Simulation summary

## Ti₂SnPb₃O₉ (Cm, No. 8)
LDA results
remark: without LO-TO splitting
highest phonon wavenumber at q = 0 (without LO–TO splitting): 801 cm^-1

## ordered Sc₀.₅In₀.₅N (R3̄m, No. 166)
PBEsol results
remark: without LO-TO splitting
highest phonon wavenumber at q = 0 (without LO–TO splitting): 580 cm^-1

## elemental selenium (P3₁21, No. 152)
PBE+D3(BJ) results
remark: without LO-TO splitting
highest phonon wavenumber at q = 0 (without LO–TO splitting): 203 cm^-1
observed: highest zone-centre phonon = 233 cm⁻¹ (trigonal, vibrational spectroscopy)

## ordered HgS₀.₅Se₀.₅ (P3m1, No. 156)
PBEsol results
remark: without LO-TO splitting
highest phonon wavenumber at q = 0 (without LO–TO splitting): 268 cm^-1

## ZnLi₆O₄ (P4₂/nmc, No. 137)
rigid-ion Morse (force field) results
remark: without LO-TO splitting
highest phonon wavenumber at q = 0 (without LO–TO splitting): 736 cm^-1

## NiAs-type palladium monotelluride
PBEsol results
remark: without LO-TO splitting
highest phonon wavenumber at q = 0 (without LO–TO splitting): 186 cm^-1

## D022 tantalum trialuminide
PBEsol results
remark: without LO-TO splitting
highest phonon wavenumber at q = 0 (without LO–TO splitting): 361 cm^-1

## GaCoCu₂ (Fm3̄m, No. 225)
PBEsol results
remark: without LO-TO splitting
highest phonon wavenumber at q = 0 (without LO–TO splitting): 246 cm^-1